When CdSe (P63mc) is measured, the volume is 28.05 Å³/atom (diffraction). LDA predicts that wurtzite cadmium selenide (space group P63mc, hexagonal) has a mean atomic volume of 27.1 Å^3/atom.
LDA gives Ga5Sb4Bi (space group Cm, monoclinic) a mean atomic volume of 28.4 Å^3/atom.
r2SCAN gives KLaTi2O6 (space group Pmm2, orthorhombic) a mean atomic volume of 11.9 Å^3/atom.
LDA gives Hf2Nb2C3N (space group R3m, rhombohedral) a mean atomic volume of 11.2 Å^3/atom.
MACE-MPA-0 (machine-learned potential) predicts that AgCu2Sb (space group F-43m) (at 6 GPa) has a mean atomic volume of 16.1 Å^3/atom.
EAM (force field) gives Fe2CoNi (space group P4/mmm) (-1% biaxial strain in the (001) plane) a mean atomic volume of 11.4 Å^3/atom.
Measurements on unstrained NaYbS2 (R-3m) find a volume of 22.07 Å³/atom (diffraction). PBEsol gives NaYbS2 (space group R-3m, rhombohedral) (-1% uniaxial strain along [0001]) a mean atomic volume of 21.1 Å^3/atom.
LDA predicts that CdSn3Te4 (space group P-43m, cubic) has a mean atomic volume of 40.8 Å^3/atom.
MACE-MPA-0 (machine-learned potential) gives CoPtCu6 (space group P-6m2) a mean atomic volume of 12.5 Å^3/atom.
When GaN (P63mc) at ambient pressure is measured, the volume is 11.52 Å³/atom (diffraction). rVV10 gives alpha-gallium nitride (at 1.5 GPa) a mean atomic volume of 11.8 Å^3/atom.
PBE gives scandium chromite (space group R3c, rhombohedral) (spins ferromagnetic) a mean atomic volume of 10.8 Å^3/atom.
r2SCAN+D3(BJ) gives germanium carbide (space group P63/mmc, hexagonal) (started as NiAs type) a mean atomic volume of 10.4 Å^3/atom.
CHGNet 0.3.0 (machine-learned potential) gives ScMg2Se3F (space group P-6m2, hexagonal) (-1.5% biaxial strain in the (0001) plane) a mean atomic volume of 18.8 Å^3/atom.
PET-OMat-S (machine-learned potential) gives Co3IrSi8 (space group C2/m, monoclinic) a mean atomic volume of 13.6 Å^3/atom.
PBE+D3(BJ) predicts that ordered In0.25Ga0.75Te (space group P3m1, trigonal) (+3% biaxial strain in the (0001) plane) has a mean atomic volume of 32.5 Å^3/atom.
PET-OMAD-S (machine-learned potential) gives TiTaSi4 (space group P21/m, monoclinic) a mean atomic volume of 14.2 Å^3/atom.
PBE gives Ca3Mg2Ni13 (space group R-3m, rhombohedral) a mean atomic volume of 14.0 Å^3/atom.
PBEsol gives RuCo2NiSi8 (space group Pmmm, orthorhombic) (+1.5% biaxial strain in the (001) plane) a mean atomic volume of 13.3 Å^3/atom.
GFN1-xTB (tight binding) predicts that SnBi2Te4 (space group I-4m2, tetragonal) (at 2 GPa) has a mean atomic volume of 29.6 Å^3/atom.
PET-OMAD-S (machine-learned potential) gives AgW2O6 (space group Fm-3m, cubic) a mean atomic volume of 12.7 Å^3/atom.
r2SCAN predicts that Hf3Ti4N7 (space group R-3m) (+1.6% biaxial strain in the (0001) plane) has a mean atomic volume of 10.6 Å^3/atom.
In experiments on unstrained NiSi2 (Fm-3m), the volume is 13.17 Å³/atom (diffraction). GFN1-xTB (tight binding) gives fluorite-type nickel disilicide (+3% biaxial strain in the (111) plane) a mean atomic volume of 15.4 Å^3/atom.
CHGNet 0.3.0 (machine-learned potential) predicts that CdZn2O3 (space group R3) (at 5 GPa) has a mean atomic volume of 13.3 Å^3/atom.
PBEsol gives NaWO2 (space group R-3m, rhombohedral) a mean atomic volume of 10.3 Å^3/atom.
Experimentally, SnO2 (P42/mnm) has a volume of 11.92 Å³/atom (diffraction). PBE gives alpha-PbO2-type tin dioxide (space group Pbcn, orthorhombic) a mean atomic volume of 12.4 Å^3/atom.
PBEsol gives ordered Sn0.5Si0.5S2 (space group I-4, tetragonal) a mean atomic volume of 24.5 Å^3/atom.
PET-OMat-S (machine-learned potential) gives ordered In0.5Al0.5Sb (space group P3m1, trigonal) a mean atomic volume of 33.3 Å^3/atom.
PBE+U predicts that BaFe2P2O8 (space group P-1, triclinic) has a mean atomic volume of 12.9 Å^3/atom.
PBE predicts that ordered InP0.5As0.25Sb0.25 (space group Pmm2, orthorhombic) (+1.5% uniaxial strain along [010]) has a mean atomic volume of 29.8 Å^3/atom.
Experiment gives unstrained BaAlBO3F2 (P63/m) a volume of 12.12 Å³/atom (diffraction). PET-OMAD-S (machine-learned potential) predicts that BaAlBO3F2 (space group P-62c) (-0.5% biaxial strain in the (0001) plane) has a mean atomic volume of 11.9 Å^3/atom.
SevenNet-l3i5 (machine-learned potential) predicts that W2ZnAl (space group P4/mmm) has a mean atomic volume of 15.2 Å^3/atom.
PBEsol gives TaHfC2 (space group P-6m2, hexagonal) a mean atomic volume of 12.2 Å^3/atom.